Calculated properties

- WSSe, sheet: LDA (remark: doubtful) ionization potential 6.1 eV
- As4 Cd1 Ga4 S1 (No. 160): GGA-PBEsol volume 23 Å³ per atom
- Ge7 Si1 (No. 156), +1% biaxial strain in the (0001) plane: Tersoff (force field) (remark: without LO-TO splitting) top optical phonon 420 cm⁻¹
- Cd2PtZn (P4/mmm), -1.2% biaxial strain in the (001) plane: GGA-PBEsol volume 17 Å³ per atom
- MoGe2 (molybdenum digermanide) (No. 62): RPBE volume 16 Å³ per atom [observed: volume 15.65 Å³/atom (diffraction)]
- TiPdNi2Si4 (Pm): LDA density of states within about 0.2 eV of the Fermi level 0.469 states/eV per atom
- LaLuO3 (lanthanum lutetium oxide) (No. 156), -0.8% biaxial strain in the (0001) plane: GGA-PBE lattice constant a 3.734 Å, lattice constant c 6.048 Å, density 8.228 g/cm³, longest distance from Lu to its first shell of neighbours 2.185 Å, strain normal to the (0001) plane 0.871 %
- stannite Cu2HgSnSe4 (I-42m), +0.75% shear strain between [001] and [110]: GGA-PBE energy relative to the unstrained cell 0.132 meV/atom, shear stress 0.213 GPa
- Co3 Fe4 Mn1 (No. 229): r2SCAN+rVV10 density of states within about 0.2 eV of the Fermi level 0.421 states/eV per atom, spin polarisation near the Fermi level -21.66 %, largest spin moment on one atom 2.911 μB
- N4 Nb1 O4 Ta3 (No. 8), -1% biaxial strain in the (100) plane: HSE06@PBE calculated smallest direct gap 3.663 eV
- K3InCl6 (Fm-3m), at 3 GPa: r²SCAN lattice constant a 10.45 Å, density 2.590 g/cm³, mean distance to the nearest neighbour 2.739 Å, shortest distance from K to its first shell of neighbours 2.762 Å, longest distance from K to its first shell of neighbours 3.697 Å, change in volume -10.33 %
- KF (potassium fluoride) (No. 225), +1.6% biaxial strain in the (001) plane: LDA (remark: without LO-TO splitting) top optical phonon 226 cm⁻¹ [observed: unstrained KF (Fm-3m): highest zone-centre phonon 185.8 cm⁻¹]
- Ru2 Ta1 Ti1 (No. 123), at 4 GPa: GGA-PBEsol volume 15 Å³ per atom
- Ge1 Si1 Ti1 Zr1 (No. 47), +1% uniaxial strain along [001]: r²SCAN volume 17 Å³ per atom
- Cr1 Hf1 N3 W1 (No. 156): GGA-PBEsol (remark: not the ground state) volume 10 Å³ per atom
- TaSe2 (tantalum(IV) selenide), free-standing 2D crystal, +1.5% uniaxial strain along a shortest lattice vector: r²SCAN (remark: without LO-TO splitting) top optical phonon 257 cm⁻¹